DFT results

formula	space group	case	method	remark	result	experimental value
O2V(R)	-	-	PBE	-	total magnetic moment per atom 0.33 μ_B/atom	-
CaF2	Fm-3m	-	LDA	-	lowest ω_opt(Γ) (< 0 if imaginary) 277.6 cm⁻¹; average electronic part of the relative permittivity 2.370	electronic permittivity 2.045 (fluorite)
trigonal Cd2HgSeTe2	#156	-	mBJ	-	m_e* 0.09 m0	-
tetragonal ordered SrHf0.5Zr0.5O3	#87	(110) plane strained biaxially by -3%, remaining dimensions unchanged	PBE	-	mean nearest-neighbour (NN) spacing 2.148 angstrom; minimum distance from Zr to its nearest neighbors 2.034 angstrom; maximum first-shell bond length around zirconium 2.109 angstrom	-
tetragonal barium zinc nitride Ba2ZnN2	#139	ε_biax = -3% in the (100) plane	MACE-MPA-0 (machine-learned potential)	-	atomic volume 22.1 Å³/atom	unstrained Ba2ZnN2 (I4/mmm): volume 22.51 Å³/atom (diffraction)
tetragonal RhCuAl2 intermetallic	#123	ε_biax = +2% in the (001) plane	PBEsol	-	unit cell dimension a 3.031 angstrom; cell parameter along the c axis 5.807 angstrom; crystallographic density D_x 6.862 g/cm^3; mean nearest-neighbour (NN) spacing 2.587 angstrom; minimum distance from Al to its nearest neighbors 2.585 angstrom; maximum first-shell bond length around aluminum 2.592 angstrom	-
spinel CdIn2S4	-	-	LDA	-	E_form -0.73 eV/atom	-
AuHO2	-	2D sheet, uniaxial strain ε_xx = +1.5%, x ∥ shortest lattice vector	PBEsol	doubtful	VBM depth below vacuum 6.44 eV	-
trigonal ordered Sn0.5Ge0.5Pb2	#156	-	PBE	-	lowest ω_opt(Γ) (< 0 if imaginary) 19.36 cm⁻¹	-
monoclinic titanium molybdenum nickel silicide TiMo2NiSi4	#6	uniaxial strain ε = -3% along [100]	rev-vdW-DF2	-	near-Fermi-level density of states (DOS, window half-width ≈ 0.2 eV) 0.480 states/eV per atom	-
BrMoTe4	-	2D sheet, uniaxially strained in-plane by +1%, normal to a shortest lattice vector	PBEsol	-	resulting in-plane strain in the transverse direction -0.005 %	-
orthorhombic Cu5NiSn2 intermetallic	#38	(010) plane strained biaxially by -3%, remaining dimensions unchanged	PBEsol	doubtful	E_strained − E_unstrained 26.48 meV atom⁻¹	-